hybrid DFT (HSE06) run on Mg2CdZnO4 (magnesium cadmium zinc oxide) in R3m, #160 finished: calculated smallest direct gap = 2.864 eV
PET-OMat-S (machine-learned potential) run on FeCoNiAl intermetallic in P4mm, #99, (110) slab, 6.1 Å slab finished: surface energy = 1.83 J/m2
DFT-PBEsol run on BaS2 (barium sulfide) in Cmcm, #63 finished: lattice constant a = 5.283 Å, lattice constant b = 11.53 Å, lattice constant c = 5.980 Å, density = 3.672 g/cm³, mean distance to the nearest neighbour = 2.475 Å, shortest distance between two atoms = 2.127 Å; vs lab value: BaS2 (YbS2 type, C2/c): density = 3.84 g/cm³ (single crystal, X-ray density, X-ray diffraction)
r2SCAN+D3(BJ) run on BiTeCl in P63mc, #186, free-standing 2D crystal, 3 layers thick finished: mean electron effective mass = 0.19 m_e
hybrid DFT (HSE06) run on In2TeS in Pmn21, #31, (100) slab, 8.4 Å slab finished: calculated band gap = 1.40 eV
DFT (r2SCAN) run on simple cubic Ge, neutral lattice vacancy, 32-atom supercell, elemental reference states finished: formation energy = 0.54 eV; vs lab value: Ge (Fd-3m): vacancy formation energy = 2 eV (from quenched-in acceptor attributed to vacancy, quenching)
hybrid DFT (HSE06) run on GaAl3N4 in Pm, Sc substituting for Al (site 2 of 3), 16.7% Sc finished: calculated widest gap near the Fermi level = 4.747 eV, calculated gap between filled and empty levels = 4.747 eV; vs lab value: Al0.75Ga0.25N (alloy, wurtzite, P63mc): band gap = 5.25 eV (film, 300 K, deep-UV photoluminescence)
optB88-vdW run on WMoSe4 (tungsten molybdenum selenide) in P-3m1, #164 finished: calculated widest gap near the Fermi level = 0.750 eV, calculated gap between filled and empty levels = 0.750 eV; vs lab value: Mo0.5W0.5Se2 (monolayer, P63/mmc): optical gap = 1.57 eV (monolayer, 300 K, photoluminescence)
PET-OMat-S (machine-learned potential) run on La2Sb (lanthanum antimonide) in I4/mmm, #139, (100) slab, 9.3 Å slab finished: surface energy = 0.65 J/m2
DFT-PBE run on TaWC in P3m1 finished: density of states within about 0.2 eV of the Fermi level = 0.326 states/eV per atom, mean Fermi velocity = 6.738 10⁵ m/s
EAM (force field) run on WMo intermetallic in Pmm2, #25, (010) slab, 6.7 Å slab finished: surface energy = 2.39 J/m2
PBE+rVV10L run on MoPt2Si3 (molybdenum platinum silicide) in Pmc21, #26 finished: density of states within about 0.4 eV of the Fermi level = 0.205 states/eV per atom